| compound | symmetry | case | functional | result | measured |
|---|---|---|---|---|---|
| Lu2O3 (lutetium sesquioxide) | R-3c | temperature: 300 | r²SCAN | κL,c(300 K) from DFT (r2SCAN) + phonon BTE 15.26 W/(m·K) | Lu2O3 (bixbyite, Ia-3): thermal conductivity 12.6 W/(m K) |
| NaPa3O8 (sodium protactinium oxide) | Pm-3m | temperature: 300 | r²SCAN | κL,c(300 K) from DFT (r2SCAN) + phonon BTE 7.91 W/(m·K) | - |
| half-Heusler PtSbSc | - | temperature: 300, grain: 50 | r²SCAN | κL,c(300 K) from DFT (r2SCAN) + phonon BTE 12.23 W/(m·K); proportion of κ_lat remaining with grain-boundary scattering in 50 nm grains at room temperature (r²SCAN meta-GGA) 41 % | - |
| SrBeI4 (strontium beryllium iodide) | Pnma | temperature: 300 | r2SCAN+rVV10 | κL,c(300 K) from DFT (r2SCAN) + phonon BTE 0.28 W/(m·K) | - |
| RuBeSi (ruthenium beryllium silicide) | Fdd2 | temperature: 300 | r²SCAN | κL,c(300 K) from DFT (r2SCAN) + phonon BTE 20.86 W/(m·K); r2SCAN gain in phonon thermal conductivity at room temperature with all elements monoisotopic 6.4 % | - |
| BHS | P63mc | temperature: 300, grain: 20 | r2SCAN+rVV10 | κL,c(300 K) from DFT (r2SCAN) + phonon BTE 2.23 W/(m·K) | - |
| AlLaO6Te | P312 | temperature: 300 | r²SCAN | κL,c(300 K) from DFT (r2SCAN) + phonon BTE 7.24 W/(m·K) | - |
| thortveitite (Sc2Si2O7) | C2/m | temperature: 300 | r²SCAN | κL,c(300 K) from DFT (r2SCAN) + phonon BTE 11.83 W/(m·K); κ_lat/α_linear (r2SCAN, 300 K) 4.04 MW/m | thermal conductivity 9.3 W/(m K) (polycrystal, 295 K, steady-state thermoreflectance) |
| GaVO4 (gallium orthovanadate) | P-1 | temperature: 300 | r²SCAN | κL,c(300 K) from DFT (r2SCAN) + phonon BTE 4.00 W/(m·K) | - |
| AgGaSTe | Pna21 | temperature: 300 | r²SCAN | κL,c(300 K) from DFT (r2SCAN) + phonon BTE 1.22 W/(m·K) | - |
| Al2C5N2Si5 | R3m | temperature: 300, grain: 20 | r²SCAN | κL,c(300 K) from DFT (r2SCAN) + phonon BTE 184.61 W/(m·K) | - |
| ordered Ge2.5Si3.5As | P3m1 | temperature: 300 | r2SCAN+D4 | κL,c(300 K) from DFT (r2SCAN) + phonon BTE 3.75 W/(m·K) | - |